First-principles data

Crystal; Space group; Case; experimental value; Theory; Remark; Result
AlB2-type tungsten diboride; P6/mmm; -; volume 8.03 Å³/atom (diffraction); GGA-PBEsol; -; mean atomic volume 8.7 Å^3/atom
LiSb3O4Cl2; Amm2; +2% biaxial strain in the (100) plane; -; GGA-PBEsol; -; lowest zone-center optical phonon frequency (negative if imaginary) 73.33 cm^-1
Lu3AlC2F4; Cm; -; -; r2SCAN+D3(BJ); -; effective mass of electrons 0.68 m0
Lu2B; Fm-3m; -; -; r²SCAN; -; lowest zone-center optical phonon frequency (negative if imaginary) 132.4 cm^-1
ordered Cd0.8Zn0.2Se0.4Te0.6; Imm2; -; -; GGA-PBEsol; -; theoretical energy band gap 0.49 eV
Sr2BiTaO6; C2/m; -; -; HLE17; -; theoretical energy band gap 2.89 eV
MgZrRuRh; F-43m; -; -; HSEsol; -; mean atomic volume 15.5 Å^3/atom
Ti6IrSb; Pm-3; -; -; HSE; -; bulk modulus B 156 GPa
CoAuBi3; P21/m; +2% biaxial strain in the (001) plane; -; PET-OMat-S (machine-learned potential); -; mean atomic volume 25.8 Å^3/atom
Ta2CrIr; P4/mmm; -; -; MACE-MPA-0 (machine-learned potential); -; lowest zone-center optical phonon frequency (negative if imaginary) 84.97 cm^-1
EuPdGe3; I4mm; -; -; PBEsol+U+SOC; -; "largest local spin magnetic moment μ_spin 6.681 Bohr magnetons; max. abs. orbital moment on a single atom 0.045 Bohr magnetons"
CoPtNi; Imm2; -; -; HSE; -; mean atomic volume 13.2 Å^3/atom
Cs5AuS2Se; P4/mmm; -; -; HSE; -; effective mass of electrons 0.44 m0
hexagonal LiO; P63/mmc; -; optical gap 3.0 eV (powder, 295 K, UV/Vis diffuse reflectance); HSE; -; theoretical min. direct gap 4.450 eV
KAgC2; P4/mmm; under biaxial strain of -2.25% in the (110) plane, other dimensions fixed; -; r²SCAN; -; "E(ε) − E(0) 13.97 meV per atom; mean in-plane stress σ_∥ (positive = tensile) -4.449 GPa"
RbCrS2; R3m; +1% biaxial strain in the (10-10) plane; -; GGA-PBEsol; without LO-TO splitting; highest phonon wavenumber at q = 0 (without LO–TO splitting) 312 cm^-1
disodium telluride (Na2Te); P4/nmm; -; -; HSE; -; theoretical energy band gap 2.36 eV
LuInSb2O8; Cm; -; -; GGA-PBEsol; -; static k value 11.7
L12 NiPt3; Pm-3m; -; -; WC; doubtful; magnetic moment 0.27 μB/atom
In2Al2PAs3; P3m1; -; -; HSE; -; theoretical energy band gap 1.56 eV
Cs3Au2I; Immm; -1% axial strain in the [001] direction; -; r²SCAN; -; theoretical min. direct gap 3.103 eV
ScNaSe2; R3m; -; -; r²SCAN; without LO-TO splitting; highest phonon wavenumber at q = 0 (without LO–TO splitting) 295 cm^-1
BeCu2BrCl3; Cm; under biaxial strain of -2.4% in the (010) plane, other dimensions fixed; -; PET-OMat-S (machine-learned potential); -; "E(ε) − E(0) 5.889 meV per atom; mean in-plane stress σ_∥ (positive = tensile) -1.880 GPa"
LaIr; R-3m; -; -; optB88-vdW; doubtful; mean Fermi velocity ⟨v_F⟩ 2.202 10⁵ m/s